First-principles data

compound; space group; system; theory; volume per atom [Å³/atom]; lab value
LuIn3; Pm-3m; -; PBE; 24.6; volume = 23.59 Å³/atom (diffraction)
ZnSe; P63/mmc; -; r²SCAN; 19.0; ZnSe (F-43m): volume = 22.55 Å³/atom (diffraction)
InScN2; P-4m2; -; PET-OMAD-S (machine-learned potential); 14.8; -
marcasite-type FeSe2; -; -1.2% isotropic strain within the (100) plane; WC; 15.7; unstrained FeSe2 (Pnnm): volume = 16.58 Å³/atom (diffraction)
AlBNAs; R3m; -1% biaxial strain in the (0001) plane; PBEsol; 12.2; -
Au; Fm-3m; at 3 GPa; MS2; 16.6; Au (Fm-3m) at ambient pressure: volume = 16.88 Å³/atom (293 K, diffraction)
ReSi; P213; -; PET-OMAD-S (machine-learned potential); 13.5; volume = 13.61 Å³/atom (diffraction)
SiGe3O8; Immm; -; PBEsol; 9.0; -
Mg2HgSeTe2; I-4m2; -; PET-OMAD-S (machine-learned potential); 31.2; -
hcp Hf; -; -; PW91; 22.4; volume = 22.38 Å³/atom (diffraction)
SiGeO4; Cmmm; -; PBEsol; 8.6; -
CsCl-type OsSi; -; -; PET-OMAD-S (machine-learned potential); 12.6; OsSi (P213): volume = 13.22 Å³/atom (diffraction)
WCu; P4/nmm; -; PET-OMAD-S (machine-learned potential); 13.9; -
gamma-TiCu; -; -3.6% isotropic strain within the (110) plane; PBEsol; 13.2; unstrained TiCu (P4/nmm): volume = 14.22 Å³/atom (diffraction)
ZnBr2; R-3m; -; vdW-DF; 27.1; ZnBr2 (I41/acd): volume = 29.42 Å³/atom (diffraction)
Zn2SSe; P-4m2; -; SCAN; 20.9; -